With GGA-PBE, we obtain for ordered InP0.25As0.5Sb0.25 [Amm2] an atomic volume of 30.5 A^3/atom.
Calculations on ordered Ba0.5Sr0.5HfO3 [P4/mmm] (+2% uniaxial deformation along [010], cell otherwise fixed) with HSE yield a calculated band gap E_g of 5.09 eV.
Calculations on Sn4Au3InCu4 [P4mm] (-0.8% equibiaxial strain in (001)) with GGA-PBE yield a mean density of states in a window of roughly ±0.4 eV centred on E_F of 0.331 states/eV per atom and an average in-plane stress (σ_xx + σ_yy)/2 (tensile > 0) of -0.950 GPa.
With rev-vdW-DF2, we obtain for 2H-NbS2 (at 4 GPa) a wavenumber of the lowest-lying optical phonon at the Brillouin zone centre (negative if imaginary) of 28.76 1/cm.
Calculations on Rb5AgSe3 [P-62m] with GGA-PBE yield an electron band mass of 0.26 m_e.
Calculations on NbVSe4 [Cmmm] (-2% equibiaxial strain in (001)) with GGA-PBE yield a calculated band gap E_g of 0.00 eV.
With HSE, we obtain for ordered InSe0.5S0.5 [P-6m2] (uniaxial [11-20] strain of -1%) a calculated smallest valence-to-conduction band gap at the same k-point of 1.192 eV.
Calculations on 1T-HfS2 [P-3m1] (+1.12% [1-100]/[11-20] shear strain) with optB88-vdW (remark: without LO-TO splitting) yield a top zone-centre optical mode of 327 1/cm. Measurements on unstrained HfS2 (P-3m1) find a highest zone-centre phonon of 336 cm⁻¹ (single crystal, Raman scattering).
With HSE03, we obtain for Ti2La3N3O4 [I-4m2] a calculated smallest valence-to-conduction band gap at the same k-point of 2.049 eV.
Calculations on Hf2SrPbO6 [Fm-3m] with DFT-LDA yield a Hill shear modulus of 103.2 GPa, a Young's modulus (Voigt–Reuss–Hill average) of 262.3 GPa, an elastic stiffness c11 of 394.3 GPa, an elastic stiffness c12 of 89.80 GPa and an elastic stiffness c44 of 79.15 GPa.
Calculations on Sr [Fm-3m] with HSEsol (remark: doubtful: the step to a band edge, which was taken from another method's bands, may not hold here) yield a calculated band gap E_g of 0.00 eV. In the lab, Sr (Fm-3m) shows a band gap of 0 eV (fcc, a metal, no gap).
Calculations on stishovite (SiO2) [P42/mnm] (at 8 GPa) with DFT-LDA yield an atomic volume of 7.5 A^3/atom. As measured, SiO2 (P42/mnm) at ambient pressure has a volume of 7.75 Å³/atom (diffraction).